ordered Zr0.25Ti0.75Se2 (#166) by r2SCAN+rVV10 -> a-axis lattice constant 7.226 Å, unit cell dimension c 18.90 Å, ρ 5.052 g/cm3, mean nearest-neighbour distance 2.575 Å
NbMnAl (#194), non-spin-polarized by PBEsol -> a-axis lattice constant 4.328 Å, unit cell dimension c 5.268 Å, ρ 6.794 g/cm3, mean nearest-neighbour distance 2.544 Å
hexagonal W2N3, external pressure of 6 GPa by r2SCAN+D3(BJ) -> a-axis lattice constant 2.872 Å, unit cell dimension c 14.83 Å, ρ 12.85 g/cm3, mean nearest-neighbour distance 2.036 Å, minimum distance from W to its nearest neighbors 1.995 Å, d_max from W to its first coordination shell 2.203 Å; vs experimental value: W2N3 (P63/mmc) at ambient pressure: a = 2.89, c = 15.286 Å
Ca2Ga2O5 (#46), +1.2% [010] uniaxial strain by r²SCAN -> a-axis lattice constant 14.53 Å, cell length b 5.656 Å, unit cell dimension c 5.359 Å, ρ 4.519 g/cm3, mean nearest-neighbour distance 1.983 Å, minimum distance from Ga to its nearest neighbors 1.826 Å
ordered MgTe0.2Se0.8 (#71), biaxially strained by -1% in the (100) plane by HSE06 -> a-axis lattice constant 3.944 Å, cell length b 5.511 Å, unit cell dimension c 19.45 Å, ρ 4.437 g/cm3, mean nearest-neighbour distance 2.710 Å, minimum distance from Se to its nearest neighbors 2.689 Å
Bi2WO6 (#41), biaxially strained by -1.5% in the (001) plane by HSE06 -> a-axis lattice constant 5.408 Å, cell length b 16.43 Å, unit cell dimension c 5.570 Å, ρ 9.362 g/cm3, mean nearest-neighbour distance 1.963 Å, minimum distance from O to its nearest neighbors 1.783 Å; vs experimental value: Bi2WO6 (Aea2): a = 5.461 Å (nanostructure, powder XRD, on the paper's own axes); unstrained Bi2WO6 (Pca21): density = 9.5 g/cm³
Ba2HfSe4 (#139) by HSE06 -> a-axis lattice constant 5.149 Å, unit cell dimension c 16.35 Å, ρ 5.892 g/cm3, mean nearest-neighbour distance 2.778 Å
Ne (#229), external pressure of 2 GPa by HSE06+D3 (remark: doubtful: two programs disagree under rVV10) -> a-axis lattice constant 3.117 Å, mean nearest-neighbour distance 2.699 Å, ⟨dNN⟩ (Ne site, 8-fold coordination) 2.699 Å